Calculated properties

Crystal	Space group	Functional	Remark	Calculated band gap [eV]	experiment
tetragonal BiGa₂Se₄	P4/nnc	HSE06	-	2.81	-
Lu2ZrO5	C2/m	r²SCAN	-	4.01	-
rhombohedral O₉Te₄	R3̄	HSE06	-	3.61	-
tetragonal Al₂BeS₄	I4̄2m	HSE06	-	4.00	-
orthorhombic BaCuLaTe₃	Pnma	HSE06	-	1.42	-
triclinic CrHg₃O₆	P1̄	r2SCAN+rVV10	-	1.45	-
tetragonal I₃NaO₈	P4̄	r²SCAN	-	3.74	-
tetragonal Pd₃Rh	I4/mmm	r²SCAN	-	0.00	-
orthorhombic MgS₃Zn₂	Imm2	G0W0 with spin-orbit coupling	-	4.25	-
Sc2Ni2Ge3	Cmcm	r²SCAN	-	0.00	-
orthorhombic O₇RuY₃	C222₁	r²SCAN	-	1.10	-
In7GeIrO8	F-43m	DD-RSH-CAM with spin-orbit coupling	-	1.53	-
rhombohedral B₂HfO₆Sr	R3̄	PBE0	-	7.79	-
Ag2HgSnSeS3	Cm	HSE06	-	0.78	-
tetragonal Ag₂CdSiTe₄	I4̄2m	HSE06	-	1.11	-
tetragonal BaF₆Mg₂	P4/mmm	DD-r2SCANH with spin-orbit coupling	-	13.21	-
Rb2TcCl6	Fm-3m	r2SCAN+rVV10	-	1.93	-
Ag2GaTe3	Cc	HSE06	-	0.00	-
monoclinic CuS₃TiTl	P2₁/m	r2SCAN+rVV10	-	0.38	-
orthorhombic LuNaO₆Ti₂	Pmn2₁	HSE06	-	4.10	-
tetragonal MgRu₂Si₂	I4/mmm	r²SCAN	-	0.00	-
BaCu2GeSe4	P3121	DD-RSH-CAM with spin-orbit coupling	-	2.06	band gap = 1.88 eV (powder)
orthorhombic ordered HgSe₀.₂₅S₀.₇₅	Pmn2₁	HSEsol	-	0.23	-
NdScO3	Pnma	PBE0	4f levels left out	6.93	NdScO3 (Pnma): optical gap = 5.52 eV (extrapolated as a direct edge, at an unstated temperature, by spectroscopic ellipsometry, on a film)